{"formula": "CdI2-type tin diselenide", "xc": "PBE+D3(BJ)", "volume [Å³ per atom]": 25, "measured": "volume 25.73 Å³/atom (diffraction)"}
{"formula": "hexagonal hafnium nitride (HfN)", "sg": "P6_3/mmc, hexagonal", "case": "neutral hafnium monovacancy, Hf-rich case, periodic cell with 36 atoms", "xc": "SevenNet-0 (machine-learned potential)", "energy of formation [eV]": 3.2}
{"formula": "hexagonal Mn3Pt", "sg": "P6_3/mmc, hexagonal", "case": "(10-10)-oriented surface, 8.9-Å-thick slab", "xc": "DFT-PBEsol", "remark": "doubtful", "surface energy [J/m2]": 2.9}
{"formula": "MnAu4", "sg": "I4/m", "case": "(110) surface, 9.1 Å film", "xc": "DFT-PBEsol", "magnetic moment per atom [Bohr magnetons per atom]": 0.9}
{"formula": "orthorhombic W2S3Te", "sg": "Pmc2_1, orthorhombic", "xc": "vdW-DF-C09", "directional harmonic mean hole mass ⟨1/m_h*⟩⁻¹ [m_e]": 0.861}
{"formula": "trigonal Ba3ZrTi2O9", "sg": "P-3m1, trigonal", "case": "neutral oxygen self-interstitial, pure-element reservoirs, 30-atom supercell", "xc": "DFT-PBEsol", "energy of formation [eV]": 4.2}
{"formula": "rhombohedral MgInAlO4", "sg": "R3m, rhombohedral", "case": "(11-20)-oriented surface, 6.6-Å-thick slab", "xc": "DFT-PBEsol", "calculated E_g [eV]": 1.9}
{"formula": "rhombohedral magnesium tin nitride (MgSnN2)", "sg": "R3m, rhombohedral", "case": "(11-20)-oriented surface, 5.1-Å-thick slab", "xc": "DFT-PBEsol", "valence band maximum below the vacuum level [eV]": 5.0}
{"formula": "hexagonal Re7B3", "sg": "P6_3mc, hexagonal", "xc": "rSCAN", "average DOS within approximately ±0.4 eV of the Fermi level [states/eV per atom]": 0.488}
{"formula": "FeB-type TiSi", "sg": "Pnma", "case": "(001) surface, 9.9 Å film", "xc": "DFT-r2SCAN", "work function [eV]": 4.1}
{"formula": "cubic cesium antimonide", "xc": "DFT-PBE", "volume [Å³ per atom]": 51}
{"formula": "tetragonal magnesium chromate (MgCrO4)", "sg": "I4_1/amd, tetragonal", "case": "(110)-oriented surface, 9.4-Å-thick slab", "xc": "DFT-r2SCAN", "remark": "doubtful", "average nearest-neighbour interatomic distance [Å]": 1.725, "height difference between the highest and lowest nuclei in the film [Å]": 8.948, "separation of the closest pair of atoms [Å]": 1.657}
{"formula": "rhombohedral CsBe2BO3F2", "sg": "R32, rhombohedral", "case": "neutral beryllium self-interstitial, 36-atom simulation cell", "xc": "DFT-PBEsol", "largest displacement magnitude among host-lattice atoms [Å]": 1.196}
{"formula": "hexagonal LiAg", "sg": "P6_3/mmc, hexagonal", "case": "(10-10)-oriented surface, 10.2-Å-thick slab", "xc": "DFT-PBEsol", "remark": "doubtful: it includes the strain energy of another functional's geometry", "surface energy [J/m2]": 0.8}
{"formula": "rhombohedral RbScO2", "sg": "R-3m, rhombohedral", "xc": "DFT (LDA)", "unit-cell parameter a [Å]": 3.194, "c-axis lattice parameter [Å]": 18.80, "calculated density [g/cc]": 4.871, "average nearest-neighbour interatomic distance [Å]": 2.290, "separation of the closest pair of atoms [Å]": 2.129, "measured": "a = 3.25, c = 19.2 Å (powder, X-ray diffraction)"}
{"formula": "rhombohedral NiCoSi4", "sg": "R-3m, rhombohedral", "case": "(11-20)-oriented surface, 3.8-Å-thick slab", "xc": "DFT-PBE", "surface energy [J/m2]": 1.5}